Calculated properties

TiRhAl2 (P3m1) by r²SCAN -> volume 15 Å³ per atom
Al2CuTi (P-6m2, no. 187) by r²SCAN -> volume 15 Å³ per atom
ScGaN2 (P-4m2) by PW91+SOC -> volume 13 Å³ per atom
rutile SnO2, biaxial ε_∥ = -3%, (001) plane by rigid-ion Morse (force field) -> volume 11 Å³ per atom; vs lab value: unstrained SnO2 (P42/mnm): volume = 11.92 Å³/atom (diffraction)
B3N2P (I-4m2) by PBE -> volume 8 Å³ per atom
Al2GaN3 (I4/mmm, no. 139), uniaxial [100] strain of +1% by PET-OMat-S (machine-learned potential) -> volume 9 Å³ per atom
2H-SiC, biaxial ε_∥ = -1%, (10-10) plane by GFN1-xTB (tight binding) -> volume 11 Å³ per atom; vs lab value: unstrained SiC (P63mc): volume = 10.34 Å³/atom (diffraction)
BP (P63/mmc, no. 194) by PBEsol -> volume 10 Å³ per atom; vs lab value: BP (F-43m): volume = 11.68 Å³/atom (diffraction)
Al2InP2As (P3m1, no. 156) by GFN1-xTB (tight binding) -> volume 23 Å³ per atom
NbWC2 (Imm2, no. 44) by PBEsol -> volume 11 Å³ per atom
zinc-blende GaSb, under 2 GPa pressure by r²SCAN+SOC -> volume 28 Å³ per atom
ordered AlP0.5Sb0.5 (P-4m2, no. 115) by PBEsol -> volume 24 Å³ per atom
fluorite-type NiSi2, under 4 GPa pressure by r²SCAN -> volume 13 Å³ per atom; vs lab value: NiSi2 (Fm-3m) at ambient pressure: volume = 13.17 Å³/atom (diffraction)
scheelite-type HfSiO4 by r²SCAN -> volume 10 Å³ per atom; vs lab value: HfSiO4 (I41/amd): volume = 10.73 Å³/atom (diffraction)
wurtzite ZnS, uniaxial [0001] strain of -3% by PET-OMat-S (machine-learned potential) -> volume 20 Å³ per atom; vs lab value: unstrained ZnS (P63mc): volume = 19.81 Å³/atom (diffraction)
HfRuTi2N4 (P4mm) by r²SCAN -> volume 10 Å³ per atom
Ti2CSn MAX phase (P63/mmc), +1% uniaxial strain along [0001] by LDA -> volume 14 Å³ per atom
Nb3W5 (R32, no. 155) by AM05 -> volume 17 Å³ per atom
cubic GaAs, uniaxial [110] strain of -1.2% by Tersoff (force field) -> volume 22 Å³ per atom; vs lab value: unstrained GaAs (F-43m): volume = 22.59 Å³/atom (diffraction)
CaGe (Cmcm) by PBE+D3(BJ) -> volume 24 Å³ per atom
ordered Si0.5Ge0.25Sn0.25 (Fmm2, no. 42), uniaxial [010] strain of -1% by PBEsol -> volume 25 Å³ per atom
ordered ZnS0.5Se0.5 (P-6m2, no. 187) by r²SCAN -> volume 18 Å³ per atom
Nb2CSi (P-6m2) by r²SCAN -> volume 14 Å³ per atom
α-B (R-3m) by PBE+D3 -> volume 7 Å³ per atom; vs lab value: volume = 7.32 Å³/atom (diffraction)